Computed values

We ran DFT (LDA) on a 2D slab of AlVSe2Te2 [Pm] (2 layers) and found that its theoretical electronic band gap is 0.00 eV.
When beta-AlGaO3(100) (15.7 Å film) is calculated with HSE06@PBE, the theoretical electronic band gap is 4.21 eV. When AlGaO3 (alloy, R-3c) is measured, the band gap is 6.45 eV (film, XPS energy-loss onset).